First-principles data

| Formula | Symmetry | Theory | Least direct gap by evGW0 [eV] | expt. |
|---|---|---|---|---|
| GaInTe₃ | Cc | evGW0 from r2SCAN | 1.73 | - |
| beta-zinc diphosphide | P2₁/c | evGW0 from r2SCAN | 1.66 | band gap = 1.6 eV (beta, monoclinic, exciton optical spectroscopy) |
| Bi₂O₆Sr | P3̄1m | evGW0 from r2SCAN | 3.52 | - |
| CsF₇Sb₂ | C2/c | evGW0 from r2SCAN | 7.98 | - |